Q: What does r2SCAN+rVV10 give for orthorhombic Cs3Cu2Br5 (space group Pnma, #62)?
A: The bulk modulus B0 is 16 GPa.

Task: estimate the r2SCAN result for monoclinic W2ReRh3 (space group P2/c, #13).
Answer: line resistivity at 8 nm linewidth and 300 K (square cross-section, r2SCAN) 23.2 μΩ-cm

Task: estimate the r2SCAN+U+rVV10 result for triclinic CuCrO4 (space group P-1, #2).
Answer: site magnetic moment (max.) 0.69 μ_B, Js 0.00 T and energy by which FM order is favored over the best competing order -25.4 meV per magnetic atom

Task: estimate the HSE06 result for orthorhombic Mg8Se2S5Cl2 (space group Immm, #71).
Answer: computed band gap 3.5 eV

Task: estimate the PBEsol result for cubic Mg(NO3)2 (space group Pa-3, #205).
Answer: formation enthalpy -1.0 eV/atom
In the lab, it shows a formation enthalpy of -188.77 kcal/mol (298 K).

Q: What does LAK give for triclinic Mg7Be7Al3Si16P31 (space group P1, #1)?
A: The D_calc is 2.33 g/cm³, the signed distance to the hull of all other phases (positive above) is 124 meV atom⁻¹ and the electronic DOS g(EF) is 0.04 per eV per atom.

Q: What does HSE06 give for pyrochlore Ca2Sb2O7?
A: The computed direct band gap is 1.53 eV, the D_calc is 5.25 g/cm³ and the signed distance to the hull of all other phases (positive above) is 32 meV atom⁻¹.

Q: What does r2SCAN+D4 give for orthorhombic BiAl2O3F3 (space group Pnma, #62)?
A: The D_calc is 5.94 g/cm³ and the signed distance to the hull of all other phases (positive above) is 106 meV atom⁻¹.

Task: estimate the r2SCAN result for tetragonal TiNi2Pt10Zn3 (space group P4/mmm, #123).
Answer: formation enthalpy -0.5 eV/atom

Task: estimate the r2SCAN result for trigonal BaCa7Mn15BeP16 (space group P3m1, #156).
Answer: bulk modulus B0 64 GPa

Q: What does r2SCAN give for triclinic CaTh4(AsO4)6 (space group P1, #1)?
A: The rigidity modulus is 38 GPa and the E is 93 GPa.

Q: What does HSE06 give for tetragonal NaSr2Ti3ON5 (space group P4/nmm, #129)?
A: The computed direct band gap is 1.77 eV.

Q: What does r2SCAN give for cubic TiRu4Si3 (space group Im-3m, #229)?
A: The formation enthalpy is -0.8 eV/atom.

Task: estimate the r2SCAN result for a (010) slab of monoclinic TlCa2VRe2O12 (space group C2/c, #15).
Answer: surface energy σ 0.1 J/m^2

Task: estimate the r2SCAN result for Mg9In2O12 (space group C2/m).
Answer: rigidity modulus 98 GPa and E 245 GPa

Task: estimate the HSE06 with spin-orbit coupling where it matters, averaged at 300 K, over all directions result for orthorhombic InSe (space group Pnnm, #58) (carriers: holes).
Answer: average hole effective mass (HSE06) 0.57 m₀
Measurements on InSe (3-layer polytype, R3m) find a hole mass of 0.73 m_e (in the basal plane, photoluminescence of acceptor levels).